First-principles data

Ta4Si3As5 in P-42m; r²SCAN; theoretical density: 9.99 g/cm^3; formation energy ΔEcp relative to the most competing phases: 69 meV per atom; cohesive energy: 5.49 eV/atom; N(EF): 0.24 per eV per atom
TlBO3 in Pnma; r2SCAN+rVV10; net magnetization: 0.00 μB per atom
Ag2Au3S5 in C2/m; HSE06; calculated minimum direct band gap: 1.07 eV; calculated band gap with SOC: 1.05 eV
Rh3Ga3Ge4 in Im-3m, (111) face; RPBE (remark: on (111), nearest to Rh); dissociative chemisorption energy of CH4 with fragments on neighbouring sites at the RPBE level: 1.32 eV
CsNi2P2 in I4/mmm; GGA-PBE; theoretical density: 4.84 g/cm^3; formation energy ΔEcp relative to the most competing phases: -24 meV per atom; cohesive energy: 3.95 eV/atom; N(EF): 0.47 per eV per atom
ThSnBr6 in P-31c; r2SCAN+rVV10; cell volume per atom: 35.1 Å³ per atom
Mg10Os4SiH24 in I4/m; r²SCAN; net magnetization: 0.00 μB per atom
hexagonal Na3Sb in P63/mmc; r2SCAN+rVV10; cell volume per atom: 28.8 Å³ per atom [lab value: volume = 29.48 Å³/atom (diffraction)]
Na3TaI2F6 in P-3, (01-12) face, alternative termination; r2SCAN+rVV10 (remark: may be polar); surface energy: 0.65 J m⁻²
TlSn2I5 in I4/mcm; a learned potential, harmonic, on a structure that the potential relaxed and DFT didn't; minimum optical mode frequency at Γ from a machine-learning force field (MLFF, imaginary modes negative): -22 cm-1; ML-potential frequency of the top Gamma-point phonon excluding the LO shift: 141 cm-1; lowest phonon frequency at cell-doubling wavevectors from a machine-learning potential (negative if imaginary): -21 cm-1; MLIP minimum phonon frequency ω_min (negative if imaginary, otherwise 0): -22 cm-1; maximum phonon frequency (machine-learning potential): 152 cm-1
fluorite-type rhodium dihydride, (110) face; r2SCAN+rVV10; surface energy: 1.36 J m⁻²
CCH|Ge1Si2|NC at +1.5% strain with 11×10¹² electrons per cm²; Quantum ESPRESSO (PBE, charged gate); Stark-effect gap shift ΔEg: 91 meV
Eu2H3Br in P-3m1; r²SCAN (remark: the magnetic order is undecided); maximum magnetic moment on an individual atom: 6.66 Bohr magnetons; saturation magnetization: 1.61 T; energy change from FM to the most stable non-FM ordering: 0.0 meV per magnetic atom
BaCe4Rh5 in P2_1/m, without spin polarization; GGA-PBE; theoretical density: 8.38 g/cm^3; cohesive energy: 5.43 eV/atom; N(EF): 1.522 per eV per atom
gamma-tantalum oxynitride; r2SCAN+rVV10; cell volume per atom: 13.4 Å³ per atom [lab value: volume = 13.51 Å³/atom (diffraction)]
BN: monolayer hexagonal BN with 2 B and 2 O added, and 1 N removed, structure ff402d; our DFT code (PBEsol); ΔE vs. initial structure: 0.12 eV
AlB2-type plutonium diboride; GGA-PBE; net magnetization: 0.00 μB per atom
Ag epilayer grown at 0.5 monolayers/s on a (100)-oriented Ag substrate at 255 K; PBE barriers and bonds in kinetic Monte Carlo; log₁₀ of the surface density of islands in 1/cm²: 12.95; uncoated seed fraction at a nominal thickness of 1 ML: 9.54 %
YHS in P2_13; r2SCAN+D4; calculated minimum direct band gap: 3.34 eV
PtBe in Pm-3m, (310) face; GGA-PBE; vacuum work function: 4.72 eV
ThNTe in I4/mmm; r2SCAN+rVV10; cell volume per atom: 24.8 Å³ per atom
ScO(OH) in Cmc21; r2SCAN+rVV10 (remark: without LO-TO splitting); highest phonon wavenumber at q = 0 (without LO–TO splitting): 3280 cm-1
Cu2ZrGeS4 in C2/m, element: Cu, temperature: 600, vacancies: 0; PET-MAD, by classical dynamics (remark: an upper limit); log10 D*(Cu) at 600 K (value or upper limit, perfect crystal, universal-potential MD): -6.19 cm²/s; decimal logarithm of the perfect-crystal copper-ion conductivity at 600 K (universal-potential molecular dynamics, estimate or upper limit): -1.52 S/cm
BaLa2MgO5 in I4/mcm; r²SCAN; net magnetization: 0.00 μB per atom